{"compound": "trigonal GaN4Sb3", "space_group": "P3m1, no. 156", "method": "r2SCAN", "remark": "without LO-TO splitting", "highest optical phonon frequency at Γ [cm⁻¹]": 715}
{"compound": "Ca4Zn", "space_group": "I4/mmm", "system": "on the lattice of Sr4Zn", "method": "PET-OMAD-S (machine-learned potential)", "remark": "without LO-TO splitting", "highest optical phonon frequency at Γ [cm⁻¹]": 130}
{"compound": "rhombohedral CGaHf2", "space_group": "R-3m, no. 166", "system": "-0.75% uniaxial strain along [11-20]", "method": "r2SCAN", "remark": "without LO-TO splitting", "highest optical phonon frequency at Γ [cm⁻¹]": 600}
{"compound": "ilmenite-type ZnGeO3", "space_group": "R-3", "system": "-1.2% biaxial strain in the (0001) plane", "method": "r2SCAN", "remark": "without LO-TO splitting", "highest optical phonon frequency at Γ [cm⁻¹]": 722}
{"compound": "rhombohedral Au8F6O", "space_group": "R-3, no. 148", "method": "r2SCAN", "remark": "without LO-TO splitting", "highest optical phonon frequency at Γ [cm⁻¹]": 387}
{"compound": "tetragonal Ga3GeTi4Y4", "space_group": "I4mm, no. 107", "method": "r2SCAN", "remark": "doubtful; without LO-TO splitting", "highest optical phonon frequency at Γ [cm⁻¹]": 240}
{"compound": "RbSnGaF6", "space_group": "P1", "system": "on the lattice of RbSnAlF6", "method": "PBEsol", "remark": "without LO-TO splitting", "highest optical phonon frequency at Γ [cm⁻¹]": 542}
{"compound": "rhombohedral CsH2KPt", "space_group": "R3m, no. 160", "method": "SevenNet-l3i5 (machine-learned potential)", "remark": "without LO-TO splitting", "highest optical phonon frequency at Γ [cm⁻¹]": 2590}
{"compound": "trigonal C4SiTaTi2", "space_group": "P3m1, no. 156", "system": "-1.6% uniaxial strain along [0001]", "method": "MACE-MPA-0 (machine-learned potential)", "remark": "without LO-TO splitting", "highest optical phonon frequency at Γ [cm⁻¹]": 596}
{"compound": "pyrite-type O2Si", "system": "at 6 GPa", "method": "AM05", "remark": "without LO-TO splitting", "highest optical phonon frequency at Γ [cm⁻¹]": 825, "experimental value": "O2Si (P42/mnm) at ambient pressure: highest zone-centre phonon = 966.2 cm⁻¹ (Raman)"}
{"compound": "hexagonal AgTiZn", "space_group": "P-6m2, no. 187", "method": "HSE06", "remark": "without LO-TO splitting", "highest optical phonon frequency at Γ [cm⁻¹]": 196}
{"compound": "tetragonal Nb5Ru3", "space_group": "P4/mmm, no. 123", "method": "PBEsol", "remark": "without LO-TO splitting", "highest optical phonon frequency at Γ [cm⁻¹]": 235}